Computed values

[r2SCAN] Ag3KTe2 (C2/m): volume = 28 Å³/atom [lab value: volume 27.66 Å³/atom (diffraction)]
[HSE06] AsCa2H (P4/nmm), (001)-oriented surface, 8.1 Å thick film: ionization potential = 3.4 eV
[HSE06] Nb2TaW5 (I4/mmm), neutral Nb vacancy (V_Nb), supercell of 32 atoms: density of states within about 0.4 eV of the Fermi level = 0.509 states/eV per atom
[HSE12s] Nb2CN (Cmc21), (110) surface, 4.1 Å film: work function = 2.7 eV
[PBEsol] In3S4 (P-1): density of states within about 0.4 eV of the Fermi level = 0.203 states/eV per atom
[r2SCAN+D4] ordered In0.5Ga0.5S (I4/mcm), Hg on the Ga site (Hg_Ga), 1 of 8 replaced: density of states within about 0.4 eV of the Fermi level = 0.184 states/eV per atom
[PBEsol] GeLaPt2 (Pnma), (110)-oriented surface, 7.7 Å thick film: density of states within about 0.2 eV of the Fermi level = 0.504 states/eV per atom
[r2SCAN] ordered Mg0.2Hg0.4Zn0.4Te (Imm2), (100)-oriented surface, 6.7 Å thick film: surface energy = 0.3 J/m2
[PBEsol+DMFT] A15 Nb3Te: largest lasting moment of a d shell in the paramagnet = 0.061 μB, largest instantaneous moment of a d shell = 1.736 μB
[mBEEF] CdPb2SnTe4 (P4mm), neutral Sn-on-Pb antisite (Sn_Pb) (site 2 of 2), pure-element reservoirs, 32-atom supercell (remark: doubtful: it includes the strain energy of another functional's geometry): formation energy = 0.4 eV
[rev-vdW-DF2] ordered Sb2Se0.25S1.25Te1.5 (Cm): electron effective mass = 0.18 m_e
[PET-OMat-S (machine-learned potential)] TaSiC2 (Cm), (010) surface, 8.1 Å film: surface energy = 1.7 J/m2
[vdW-DF2] Al3As3Ga3PSb2 (Cm): energy of mixing from GaAlPAs and GaAlSbAs in the R3m structure = 3.964 meV/atom
[LDA] ε-cobalt monosilicide, Nb on the Co site (Nb_Co), 1 of 16 replaced (remark: doubtful: it includes the strain energy of another functional's geometry): substitution energy = 3.1 eV
[r2SCAN] C6Cr23 (Fm-3m): density of states within about 0.4 eV of the Fermi level = 0.782 states/eV per atom
[optB88-vdW] BiCs4O5Sb (Cm): volume = 28 Å³/atom